Simulation summary

1. C26H28Cl2CuN4Se4 (space group #2): r2SCAN+rVV10 average volume per atom 10.8 Å^3/atom
2. ZnPaMo2O8 (space group #82): r2SCAN+U average volume per atom 11.3 Å^3/atom
3. CrRh6Zn (space group #123): r2SCAN average volume per atom 13.6 Å^3/atom
4. AlSnP14 (space group #62): r2SCAN average volume per atom 20.9 Å^3/atom
5. C19H17ClO (space group #4): r2SCAN+rVV10 average volume per atom 9.7 Å^3/atom
6. Ni6Zn2C (space group #123): r2SCAN average volume per atom 10.6 Å^3/atom
7. Cs4IrH6 (space group #167): r2SCAN+rVV10 average volume per atom 27.5 Å^3/atom
8. LaMg2Ga2 (space group #123): r2SCAN average volume per atom 23.1 Å^3/atom
9. ordered K0.5Na0.5BCl4 (space group #148): r2SCAN+rVV10 average volume per atom 22.8 Å^3/atom
10. TiMnSb (space group #62): r2SCAN average volume per atom 18.3 Å^3/atom
11. Co2Ga2Ge (space group #164): r2SCAN average volume per atom 13.3 Å^3/atom
12. bismuth telluride (space group #167): r2SCAN+rVV10 average volume per atom 37.7 Å^3/atom [observed: Bi2Te3 (R-3m): volume = 33.87 Å³/atom (diffraction)]
13. CsYbAlTe3 (space group #63): r2SCAN+rVV10 average volume per atom 36.6 Å^3/atom
14. ScCoGe (space group #62): r2SCAN average volume per atom 15.4 Å^3/atom
15. NiCr11S16 (space group #2): r2SCAN average volume per atom 16.8 Å^3/atom
16. Ag5BiCl12 (space group #2): r2SCAN+rVV10 average volume per atom 24.8 Å^3/atom
17. Nb13Ru3 (space group #38): r2SCAN average volume per atom 17.1 Å^3/atom
18. Cs2TlF6 (space group #225): r2SCAN average volume per atom 21.5 Å^3/atom
19. Hf4SiTe5 (space group #12): r2SCAN+rVV10 average volume per atom 26.4 Å^3/atom
20. TlReCl6 (space group C2/c): r2SCAN+rVV10 average volume per atom 26.3 Å^3/atom
21. RbLiRhF6 (space group #149): r2SCAN average volume per atom 16.2 Å^3/atom
22. Pd2IrSe6 (space group C2/m): r2SCAN+rVV10 average volume per atom 19.9 Å^3/atom
23. MgHf2MnIr2Al2 (space group #115): r2SCAN average volume per atom 16.1 Å^3/atom
24. Cs2PoS2 (space group #36): r2SCAN+rVV10 average volume per atom 35.2 Å^3/atom